Compound	Space group	Case	Functional	ρ(300 K) [uOhm cm]	measured
rock-salt ZrC	Fm-3m	at 4 GPa	PBEsol	15	ZrC (Fm-3m) at ambient pressure: resistivity 63.4 μΩ cm (293 K)
B2 RuTi	Pm$\bar{3}$m	-	PBEsol	5	-
omega-phase Ti	-	4 GPa	PBEsol	46	Ti (P63/mmc) at ambient pressure: resistivity 42 μΩ cm (293 K, handbook value)
TaZr2C2N	P3m1	-	PBEsol	30	-
ZrHfCO	P3m1	fixed HfZrCN cell	PBEsol	41	-
ordered Zr$_{0.5}$Ti$_{1.5}$N	Amm2	-	PBEsol	28	-
Li	Im$\bar{3}$m	1 GPa	r²SCAN	11	Li (Im-3m) at ambient pressure: resistivity 8.55 μΩ cm (273 K, conductivity)
γ-MoC	-	-	PBEsol	8	MoC (fcc, Fm-3m): resistivity 49 μΩ cm
CaCu5-type Cu$_{5}$La	P6/mmm	-	PBEsol	23	-
Heusler TiRu2Al	Fm-3m	-	r²SCAN	24	-
B2 RuGa	Pm-3m	-	r²SCAN	11	-
TiN	Fm$\bar{3}$m	fixed TiC cell	r²SCAN	26	unstrained TiN (fcc, Fm-3m): resistivity 21.7 μΩ cm (293 K)
ordered Hf$_{0.5}$Ti$_{0.5}$Si$_{2}$	F222	-	PBEsol	12	-
Nb$_{2}$TaCN$_{2}$	P$\bar{6}$m2	-	r²SCAN	20	-
hexagonal ReB2	P63/mmc	at 8 GPa	PBEsol	5	-
fcc Al	-	-	r²SCAN	2	resistivity 2.65 μΩ cm (polycrystal, 293 K, handbook value)